Compound  Symmetry  Theory  Volume [Å³/atom]  lab value
Mn3RuIr12  #123  r²SCAN  14.0  -
CuRhF6  P-31c  r²SCAN  11.2  -
MgPTe3  #12  r²SCAN+rVV10  30.5  -
Ba3IrAu  #11  r²SCAN  36.9  -
Sr4MgGa3  #25  r²SCAN  33.3  -
RbPaSe2S  #123  r²SCAN+rVV10  31.4  -
Rb2CrU3O12  #166  r²SCAN+U  17.3  -
Sc3C2  #167  r²SCAN  15.3  -
Rb4HgF7  C2/m  r²SCAN  20.6  -
C2H6MgO6 (magnesium formate dihydrate)  #61  r²SCAN+rVV10  8.7  -
Ba5Bi2P  C2/c  r²SCAN+rVV10  43.7  -
SrNiIrP2  I-4m2  r²SCAN  17.9  -
SrNiSi  #12  r²SCAN  22.0  -
FeNi5Pt6  Cmmm  r²SCAN  13.2  -
ordered Rb0.5Li0.5AlCl4  #148  r²SCAN+rVV10  24.9  -
La4AuGa  #11  r²SCAN  30.4  -
Sc6In2B  #225  r²SCAN  21.7  -
RbMnZrS3  Cmcm  r²SCAN  23.7  -
ordered YAlSn0.5Si0.5  #38  r²SCAN  21.6  -
NaLi2AuO2  #58  r²SCAN  12.2  -
Hf5TaCo6  #71  r²SCAN  15.6  -
SrCa3Ir  #12  r²SCAN  35.5  -
La2RhPt  #11  r²SCAN  24.5  -
Ba3In8Bi3  #71  r²SCAN+rVV10  31.2  -
K4NaPu3O12  #229  r²SCAN  15.5  -
Ba2AgGe2Si  #69  r²SCAN  27.6  -
Ag3Ga11  #8  r²SCAN  19.0  -
RbThSe2Cl  #11  r²SCAN+rVV10  35.1  -
TaNbPt2Ga2  Pm  r²SCAN  18.2  -
ordered Cu4Se2.5S0.5  #216  r²SCAN  18.3  -
C9H10AgNO2  P21  r²SCAN+rVV10  9.2  volume 9.79 Å³/atom (292 K, diffraction)
BaPuCl6  #148  r²SCAN+U  33.3  -